DFT results

AgCs₃O in No. 194 was studied in r2SCAN+rVV10, where its magnetic moment per atom equals 0.0 Bohr magnetons per atom.
GeLiNiZn in No. 216 was studied in r²SCAN, where its ρ(300 K) equals 10 μΩ-cm.
Within r²SCAN, rhombohedral Al₄C₃ is found to have a ΔH_f of -0.2 eV/atom. In the lab, it shows a formation enthalpy of -207.3 kJ/mol, or -0.3069 eV/atom (298 K, solution calorimetry in hydrochloric acid).
Cs2PdF5 in P4/mmm was studied in r²SCAN, where its ΔH_f equals -2.4 eV/atom.
PoReS in No. 216 was studied in r²SCAN, where its ΔH_f equals -0.3 eV/atom.
NiAs-type CrSe in P63/mmc (double counting: fixed, kelvin: 600) was studied in PBEsol+DMFT at 600 K with a fixed double counting, where its relative DMFT spectral weight of the magnetic ions at the poorer gap edge (taken as 0 for no gap or a gap set by a wide band) equals 0.0 %.
N₂TeTh₂ in No. 139 was studied in HSE06, where its magnetic moment per atom equals 0.0 Bohr magnetons per atom.
Os₂Pt in No. 166 was studied in r²SCAN, where its ΔH_f equals 0.0 eV/atom.
BaP2O6 in P212121 was studied in r²SCAN, where its ε_∞ (r2SCAN) equals 2.66.
Cd₃Cs₄ in No. 176 was studied in r²SCAN, where its average volume per atom equals 72 Å³ per atom.
Within r²SCAN, LiMgHg2 in Fm-3m is found to have a phonon-limited resistivity at 300 K along the most conductive direction (r2SCAN) of 9.20 μΩ-cm, a ρ_max/ρ_min over crystal directions in r2SCAN of 1, a r2SCAN electron-phonon resistivity at 77 K in the Ziman approximation of 2.00 μΩ-cm, a temperature coefficient of the phonon-limited resistivity at 300 K in r2SCAN of 0.35 % per K, a τ_Drude(300 K) of 7.2 fs and an intraband plasma energy at the r2SCAN level of 8.61 eV.
B2 MgAg in Pm-3m was studied in PBEsol, harmonic, where its lowest zone-centre optic phonon wavenumber calculated with PBEsol (negative when imaginary) equals 209 cm⁻¹, its highest zone-centre vibrational frequency in PBEsol neglecting LO–TO splitting equals 209 cm⁻¹, its minimum phonon wavenumber over wave vectors that double the unit cell (DFT-PBEsol, negative when imaginary) equals 47 cm⁻¹, its largest imaginary phonon frequency from PBEsol (shown as negative, 0 if none) equals 0 cm⁻¹, its maximum phonon frequency (PBEsol) equals 258 cm⁻¹ and its average phonon wavenumber in GGA-PBEsol equals 151 cm⁻¹.
Within r²SCAN, ScMgRhPt in P4/nmm is found to have an average volume per atom of 16 Å³ per atom.
Within a constant relaxation time in r2SCAN with spin-orbit coupling, tellurantimony (Sb₂Te₃) (temperature: 600, doping: 20) is found to have a Seebeck coefficient at 600 K and an electron concentration of 10²⁰ cm⁻³ in the constant relaxation time approximation of -144 μV K⁻¹ and a Seebeck coefficient at 600 K and a hole concentration of 10²⁰ cm⁻³ in the constant relaxation time approximation of 161 μV K⁻¹.
Within r²SCAN, Ba₂CdO₄Zn in No. 8 is found to have a magnetic moment per atom of 0.0 Bohr magnetons per atom.
AgHgI₄Li in No. 16 was studied in TASK, where its computed bandgap energy equals 2.0 eV.
Within r²SCAN, AlNaO₄Si in No. 82 is found to have a ΔH_f of -3.0 eV/atom. Experimentally, AlNaO4Si (phase not stated) has a formation enthalpy of -2092.8 kJ/mol (298 K).
AuCsO in No. 63 was studied in r2SCAN+rVV10, where its ρ equals 6.58 g/cc and its cohesive energy equals 3.38 eV/atom. As measured, AuCsO (tetragonal, KAgO type, I-4) has a density of 7.26 g/cm³ (directly measured density).
Within r²SCAN, BiHg2F5 in Pmc21 is found to have an electronic dielectric constant of 3.48, a lowest zone-centre optical mode frequency of 34 cm⁻¹ and a wavenumber of the highest vibrational mode at the Brillouin zone center with TO–LO splitting of 459 cm⁻¹.
Na₂O₅PbSr₂ in No. 12 was studied in r²SCAN, where its ΔH_f equals -2.0 eV/atom.
HK in No. 221 was studied in HSE06+D3, where its computed direct band gap equals 4.65 eV, its ρ equals 1.89 g/cc and its energy relative to competing phases equals 40 meV atom⁻¹. Experimentally, HK (B1, Fm-3m) has a density of 1.43 g/cm³.
Within r²SCAN, MgZnO2 in Pmc21 is found to have an electron band mass of 0.31 m_0.
Cs2CaSnO4 in I-4 was studied in r²SCAN, where its ρ equals 4.56 g/cc, its energy relative to competing phases equals 57 meV atom⁻¹ and its cohesive energy equals 4.32 eV/atom.
Within GGA-PBE, TaGa3 in I4/mmm is found to have a ρ of 10.09 g/cc, an energy relative to competing phases of 7 meV atom⁻¹, a cohesive energy of 4.16 eV/atom and a DOS at E_F of 0.21 per eV per atom.